Calculated properties

NaZnP [P-6m2] was studied in AM05, where its average volume per atom equals 20.5 Å³/atom.
Li2PdAl [F-43m] was studied in DFT-LDA, where its average volume per atom equals 13.3 Å³/atom. Experimentally, it has a volume of 13.72 Å³/atom (diffraction).
In2GaAlP4 [Pmm2] was studied in DFT-LDA, where its average volume per atom equals 22.3 Å³/atom.
Within HSE06 hybrid DFT, Cd2SnPbPSb3 [P1] is found to have an average volume per atom of 33.0 Å³/atom.